| crystal | symmetry | system | expt. | method | remark | result |
|---|---|---|---|---|---|---|
| CsAgCdO2 | C2/m | on the lattice of CsNaCdO2 | - | HSE | - | calculated smallest valence-to-conduction band gap at the same k-point 1.374 eV |
| trigonal MgZn₅S₃Se₃ | P3m1 | - | - | GGA-PBEsol | without LO-TO splitting | highest-frequency Γ mode without LO–TO splitting 379 cm-1 |
| tetragonal CsCaP | P4/nmm | - | - | r2SCAN+D4 | - | lowest optical phonon frequency at Γ (imaginary shown as negative) 50.60 cm-1; mean electronic dielectric constant ε_∞ 5.259; mean long-wavelength refractive index 2.293; birefringence n_∥ − n_⊥ relative to the optic axis -0.041 |
| triclinic W₃Te₄S₂ | P1 | - | - | r2SCAN+rVV10 | doubtful | CBM effective mass 0.74 m0 |
| CaNi2InZn2 | P-3m1 | on the lattice of CaNi2AgZn2 | - | GGA-PBEsol | - | lowest optical phonon frequency at Γ (imaginary shown as negative) 102.5 cm-1 |
| rhombohedral MgCd₂WO₆ | R3 | under 5 GPa pressure | - | r²SCAN | without LO-TO splitting | highest-frequency Γ mode without LO–TO splitting 845 cm-1 |
| cubic BaCoIn₃ | Pm3̄m | keeping the BaRuIn₃ lattice | - | AM05 | doubtful | total magnetic moment per atom 0.00 μB/atom |
| HgSc4As4Se | R3m | +3% uniaxial strain along [11-20] | - | SevenNet-l3i5 (machine-learned potential) | - | E_strained − E_unstrained 0.444 meV atom⁻¹; stress along the uniaxial loading direction (positive for tension) 0.021 GPa |
| rhombohedral LiBiS₂ | R3̄m | - | - | r2SCAN+D4 | - | calculated E_gap 1.71 eV |
| triclinic ZnGa₂SeSTe₂ | P1 | -1% equibiaxial strain in (100) | - | LDA | - | atomic volume 24.9 Å³ per atom |
| tetragonal HgPbS₂ | P4̄m2 | - | - | N12-SX | - | calculated E_gap 1.24 eV |
| cubic HfWCu₄ | F4̄3m | - | - | LDA | doubtful | atomic volume 13.0 Å³ per atom |
| trigonal Sc₂InAl₃N₆ | P3̄m1 | -0.8% equibiaxial strain in (0001) | - | GGA-PBEsol | without LO-TO splitting | highest-frequency Γ mode without LO–TO splitting 745 cm-1 |
| tetragonal YCo₂SiSb | I4mm | - | - | HISS | - | total magnetic moment per atom 0.70 μB/atom |
| hexagonal Hf₂ZnN | P6₃/mmc | - | - | CHGNet 0.3.0 (machine-learned potential) | - | atomic volume 15.7 Å³ per atom |
| cubic Hg₃Te₂Cl₂ | I2₁3 | - | band gap = 3.0 eV | MS1 | - | calculated E_gap 2.32 eV |
| trigonal In₂Au₂Ag | P3̄m1 | - | - | revTPSS | doubtful: it includes the strain energy of another functional's geometry | enthalpy of formation -0.12 eV/atom |
| rhombohedral In₃Al₄As₇ | R3m | - | - | HSE | - | enthalpy of formation -0.49 eV/atom |
| Cu2SnTe3 | Imm2 | - | - | PET-OMAD-S (machine-learned potential) | - | lowest optical phonon frequency at Γ (imaginary shown as negative) 39.74 cm-1 |
| W2InGaO8 | Imm2 | at 1.5 GPa | - | GGA-PBEsol | - | calculated E_gap 0.00 eV |
| tetragonal ScZr₂MgN | P4/mmm | +1.6% equibiaxial strain in (001) | - | HSE | - | lowest optical phonon frequency at Γ (imaginary shown as negative) 182.6 cm-1 |
| HfS2 | R-3m | -1% uniaxial strain along [0001] | - | HSE06+D3 | - | calculated smallest valence-to-conduction band gap at the same k-point 2.948 eV; E_strained − E_unstrained 0.168 meV atom⁻¹; stress along the uniaxial loading direction (positive for tension) -0.237 GPa |
| RbTl3In4Se4 | Cm | - | - | GGA-PBEsol | - | ρ_calc 6.697 g/cm3; mean NN distance 2.888 Å; unit-cell parameter a 7.890 Å; lattice parameter b 10.61 Å; c-axis lattice parameter 8.941 Å; conventional unit-cell parameter β 102.4 degrees |
| rhombohedral RbBiS₂ | R3m | - | - | GGA-PBEsol | - | atomic volume 28.1 Å³ per atom |
| tetragonal silver indium ditelluride | I4̄2m | +1% equibiaxial strain in (110), other strain components zero | unstrained AgInTe2 (I-42d): band gap = 0.96 eV | HSE | - | calculated E_gap 1.67 eV |
| hexagonal Zr₄GaSiC₂ | P6̄m2 | - | - | PET-OMAD-S (machine-learned potential) | - | lowest optical phonon frequency at Γ (imaginary shown as negative) 74.94 cm-1 |
| tetragonal Pt₃Cu | I4/mmm | keeping the Co₃Cu lattice | - | MACE-MPA-0 (machine-learned potential) | without LO-TO splitting | highest-frequency Γ mode without LO–TO splitting 350 cm-1 |
| orthorhombic Rb₂Cu₂SSe | Amm2 | - | - | r²SCAN | - | atomic volume 31.5 Å³ per atom |
| MgZn2O3 | P3m1 | +2% biaxial strain in the (0001) plane | - | rigid-ion Morse (force field) | - | atomic volume 12.1 Å³ per atom |
| tetragonal SrAg₂Te₂ | I4/mmm | - | - | r2SCAN+D3(BJ) | doubtful: it includes the strain energy of another functional's geometry | enthalpy of formation -0.79 eV/atom |
| monoclinic AgHg₂InSe₃S | Cm | - | - | TPSS | doubtful: it includes the strain energy of another functional's geometry | enthalpy of formation -0.24 eV/atom |
| tetragonal Ti₂Nb₂N₃ | I4/mmm | - | - | PET-OMat-S (machine-learned potential) | - | lowest optical phonon frequency at Γ (imaginary shown as negative) 131.4 cm-1 |